Computed values

MACE-MPA-0 (machine-learned potential) predicts that Ag2MgSiS3Se (Cm) has a formation energy from the elements of -0.60 eV/atom.
r²SCAN+D3(BJ)-ATM gives Zn<sub>2</sub>CdSSe<sub>2</sub> (Cm) a m<sub>e</sub>* of 0.13 m0.
PET-OMat-S (machine-learned potential) gives AlFeCo<sub>2</sub> (P4/mmm) a formation energy from the elements of -0.33 eV/atom. Experiment gives AlFeCo2 (alloy, Pm-3m) a formation enthalpy of -90 kJ/mol (298 K, high-temperature direct synthesis calorimetry).
PBEsol predicts that Mg<sub>2</sub>AsP<sub>7</sub> (P1) (remark: doubtful: the gap is so narrow that the bands may be inverted) has an orientationally averaged effective hole mass (harmonic average) of 0.312 m0.
PBEsol predicts that Ni<sub>6</sub>TiSi<sub>4</sub> (P-6m2) has a theoretical bandgap energy of 0.00 eV.
r2SCAN gives InZnSr<sub>4</sub> (P4/mmm) (uniaxial strain ∥ [001]: +1.2%) (remark: without LO-TO splitting) a top zone-centre optical mode of 109 cm⁻¹.
r2SCAN predicts that MgPb<sub>2</sub>N<sub>6</sub>C<sub>6</sub>O<sub>6</sub> (R-3) has a lowest ω<sub>opt</sub>(Γ) (< 0 if imaginary) of 59.21 cm⁻¹.
MS-B86bl predicts that CaNiAgSi2 (I-4m2) has a near-Fermi-level density of states (DOS, window half-width ≈ 0.2 eV) of 0.513 states/eV per atom.